Computed values

GeZn3O4 in #156 / MACE-MPA-0 (machine-learned potential) / wavenumber of the lowest-lying optical phonon at the Brillouin zone centre (negative if imaginary) 27.47 cm^-1
Pd3Ag3Sn2 in #25, under biaxial strain of -1.6% in the (100) plane / GGA-PBEsol / volume per atom 16 Å³ per atom
Mn2SbPSe6, isolated sheet / GGA-PBEsol (remark: not the ground state) / near-Fermi-level density of states (DOS, window half-width ≈ 0.2 eV) 0.438 states/eV per atom / spin polarization ratio near the Fermi energy 45.01 % / max. atomic spin moment ms 3.571 μ_B
Mg2LaTaO6 in #123 / GGA-PBEsol (remark: without LO-TO splitting) / ω_max(Γ) 832 cm^-1
BiAl3O6 in #146 / revPBE (remark: doubtful: it includes the strain energy of another functional's geometry) / ΔHf -2.2 eV/atom
Sc4MgZnS8 in F-43m / GGA-PBEsol / ΔHf -1.7 eV/atom
HfTiSe4 in #59, at 5 GPa / GGA-PBE / calculated band gap 0.0 eV
Ag5NCl2 in #166 / PET-OMat-S (machine-learned potential) / volume per atom 20 Å³ per atom
Li3ScGa2S6, sheet / GGA-PBEsol / ΔHf -1.0 eV/atom
TaZrN2 in P3m1, at 4.5 GPa / optB88-vdW / near-Fermi-level density of states (DOS, window half-width ≈ 0.2 eV) 0.728 states/eV per atom / Fermi velocity averaged over the Fermi surface 2.875 10⁵ m/s
Zr2Ni in #140, under biaxial strain of -1.2% in the (001) plane / EAM (force field) / volume per atom 18 Å³ per atom; vs experiment: unstrained Zr2Ni (I4/mcm): volume = 18.47 Å³/atom (diffraction)
Zn2PbSn in #6, using the Zn2PbBi cell parameters / GGA-PBE / mean nearest-neighbor separation 2.825 angstrom / average distance from the Sn site to its 7 nearest neighbors 3.112 angstrom